DFT results

W6PtRh (P4/mmm) by DFT (r2SCAN) -> V/N 15.5 Å³/atom
Pt2NiGe3 (R3m) by r2SCAN+rVV10 -> V/N 16.7 Å³/atom
CH6N4O4 (P2_1/c) by rVV10 -> V/N 8.7 Å³/atom [lab value: volume = 9.09 Å³/atom (296 K, diffraction)]
SbSeI (Pnma), +1.5% biaxial strain in the (001) plane by rev-vdW-DF2 -> V/N 32.6 Å³/atom [lab value: unstrained SbSeI (Pnma): volume = 31.15 Å³/atom (diffraction)]
Ba2MgRhO6 (Fm-3m) by SevenNet-l3i5 (machine-learned potential) (remark: not the ground state) -> V/N 13.7 Å³/atom
MoWC2 (P-6m2) by DFT-LDA -> V/N 10.1 Å³/atom
MgGa2O4 (R3m) by PET-OMat-S (machine-learned potential) -> V/N 10.7 Å³/atom
CuSnSb (F-43m) by DFT (PBEsol) -> V/N 22.5 Å³/atom
wurtzite InN (P63mc) by DFT (r2SCAN) -> V/N 15.6 Å³/atom [lab value: volume = 15.39 Å³/atom (diffraction)]
C5H5Br3GaN (P21/c) by PET-MAD-S 1.6+D3(BJ) (machine-learned potential) -> V/N 16.3 Å³/atom [lab value: volume = 16.45 Å³/atom (123 K, diffraction)]
rocksaline MgWN2, +1% biaxial strain in the (0001) plane by MACE-MPA-0 (machine-learned potential) -> V/N 10.2 Å³/atom
Rb3NiO2 (P4_2/mnm), +1.5% uniaxial strain along [110] by DFT (r2SCAN) -> V/N 24.2 Å³/atom
ScMnC2 (P4/nmm) by hybrid DFT (HSE06) (remark: doubtful) -> V/N 11.3 Å³/atom
ZnS (Cmcm) by DFT-LDA -> V/N 16.9 Å³/atom [lab value: ZnS (16-layer polytype, P63mc): volume = 19.78 Å³/atom (diffraction)]
ScGe2BiTe5 (P3m1) by rev-vdW-DF2 -> V/N 29.7 Å³/atom
SrScS2 (R-3m) by mBEEF -> V/N 22.1 Å³/atom